Simulation summary

With PET-OMat-S (machine-learned potential), we obtain for SnSi5C4Ge2 in P3m1 (-2.4% uniaxial strain parallel to [1-100]) a volume per atom of 14 Å^3/atom. Calculations on Sr2HfNbO6 in P4/mmm (+2.25% uniaxial strain along [110]) with PBE yield a volume per atom of 14 Å^3/atom. With SevenNet-l3i5 (machine-learned potential), we obtain for Ba2HfPbO6 in I4/m a volume per atom of 16 Å^3/atom. Experiment gives TiH2 (Fm-3m) a volume of 7.42 Å³/atom (diffraction). Calculations on δ-TiH2 in Fm-3m with BLYP yield a volume per atom of 7 Å^3/atom. With PET-OMat-S (machine-learned potential), we obtain for ZrSi5C5Sn in P3 a volume per atom of 13 Å^3/atom. With PBEsol, we obtain for TaNbN2 in P-3m1 a volume per atom of 11 Å^3/atom. Calculations on ordered Hf0.5Ti0.5S2 in P-3m1 with optB88-vdW yield a volume per atom of 21 Å^3/atom. With PBE+D3(BJ), we obtain for Hf2TiS6 in C2/m (biaxial ε∥ = -1%, (001) plane) a volume per atom of 20 Å^3/atom. With SevenNet-l3i5+D3(BJ) (machine-learned potential), we obtain for WMoS2Se2 in Pm a volume per atom of 18 Å^3/atom. With SevenNet-0 (machine-learned potential), we obtain for PbCdS2 in I4/mcm a volume per atom of 23 Å^3/atom. With rigid-ion Morse (force field), we obtain for BaCaSn2O6 in Pm (remark: doubtful) a volume per atom of 14 Å^3/atom. Calculations on GaSb3As4 in R3m with LDA yield a volume per atom of 29 Å^3/atom. Experimentally, unstrained Ta2O5 (Pmmm) has a volume of 12.73 Å³/atom (diffraction). With PBE, we obtain for Ta2O5 (tantalum pentoxide) in Pmmn (biaxial ε∥ = -0.75%, (100) plane) a volume per atom of 14 Å^3/atom. Measurements on Ca2Bi (I4/mmm) find a volume of 30.71 Å³/atom (diffraction). With PET-MAD-S 1.6 (machine-learned potential), we obtain for Ca2Bi in I4/mmm a volume per atom of 33 Å^3/atom. With PBEsol, we obtain for TiMoN2 in P63/mmc (-2% biaxial strain in the (0001) plane) a volume per atom of 9 Å^3/atom. With SevenNet-l3i5 (machine-learned potential), we obtain for LaRu3Pb2 in P6/mmm a volume per atom of 22 Å^3/atom. Experimentally, BiScO3 (C2) has a volume of 13.73 Å³/atom (diffraction). Calculations on BiScO3 (bismuth scandate) in R3m with PBE yield a volume per atom of 15 Å^3/atom. Calculations on In2Au3Sb5 in R3m with RPBE yield a volume per atom of 34 Å^3/atom. Calculations on PbAgOF in P4/nmm with PBE yield a volume per atom of 16 Å^3/atom. Calculations on HfZr2TiO8 in P-42m (biaxial ε∥ = +0.75%, (001) plane) with PBE yield a volume per atom of 11 Å^3/atom. Calculations on Ba2CaTi3O9 in Cmmm with r2SCAN yield a volume per atom of 12 Å^3/atom. Calculations on Ta3Nb3Ga2 in Pmm2 with PET-MAD-S 1.6 (machine-learned potential) yield a volume per atom of 17 Å^3/atom. Experiment gives Mg2SiO4 (Pnma) a volume of 10.34 Å³/atom (diffraction). Calculations on Mg2SiO4 (magnesium orthosilicate) in P-3m1 with r2SCAN yield a volume per atom of 10 Å^3/atom. Experiment gives unstrained Fe (Fm-3m) a volume of 11.58 Å³/atom (diffraction). Calculations on Fe in Fm-3m (+3% biaxial strain in the (110) plane) with PBEsol yield a volume per atom of 10 Å^3/atom. Experiment gives unstrained AsI3 (R-3) a volume of 40.19 Å³/atom (diffraction). With rev-vdW-DF2, we obtain for AsI3 (arsenic triiodide) in R-3 (-1% uniaxial strain parallel to [1-100]) a volume per atom of 37 Å^3/atom. With PET-OMat-S (machine-learned potential), we obtain for MoSiC2 in P3m1 (+2.4% biaxial strain in the (10-10) plane) a volume per atom of 12 Å^3/atom. As measured, YNbO4 (C2/c) has a volume of 12.36 Å³/atom (diffraction). Calculations on YNbO4 (yttrium niobate) in P21 with SevenNet-l3i5 (machine-learned potential) yield a volume per atom of 13 Å^3/atom. With PBEsol, we obtain for LaY3O6 in R3 (biaxial ε∥ = -0.5%, (0001) plane) a volume per atom of 15 Å^3/atom. With LDA, we obtain for HfTaV4N6 in P3m1 (biaxial ε∥ = -0.8%, (10-10) plane) a volume per atom of 9 Å^3/atom. With LDA, we obtain for ordered Mg0.5Cd0.5Te in P3m1 a volume per atom of 33 Å^3/atom. Calculations on Ti3VSi3Ge in Pm (biaxial ε∥ = +2%, (010) plane) with PBEsol yield a volume per atom of 14 Å^3/atom. With PET-OMat-S (machine-learned potential), we obtain for ordered Si0.5Ge0.5 in C2/m (biaxial ε∥ = +0.75%, (100) plane) a volume per atom of 22 Å^3/atom.